LiCa4B3N6 (Im-3m, no. 229) by r²SCAN => volume per atom 12.7 Å³ per atom [measured: volume 12.86 Å³/atom (diffraction)]
V2MoO8 (Cm, no. 8) by r²SCAN+rVV10 => volume per atom 12.9 Å³ per atom [measured: V2MoO8 (Cmm2): volume 13.18 Å³/atom (diffraction)]
Ca2PO3N (Pnma, no. 62) by r²SCAN => volume per atom 12.3 Å³ per atom
Ba2Mg2CuP3 (P6_3/mmc, no. 194) by r²SCAN => volume per atom 24.4 Å³ per atom
Rb2Se2O7 (C2/c, no. 15) by r²SCAN => volume per atom 18.2 Å³ per atom
Zn2WO4 (C2/c, no. 15) by r²SCAN+U => volume per atom 13.4 Å³ per atom
Sr2Sn3O8 (C2/m, no. 12) by r²SCAN => volume per atom 14.9 Å³ per atom
B1 CeN by r²SCAN => volume per atom 16.4 Å³ per atom [measured: volume 15.73 Å³/atom (diffraction)]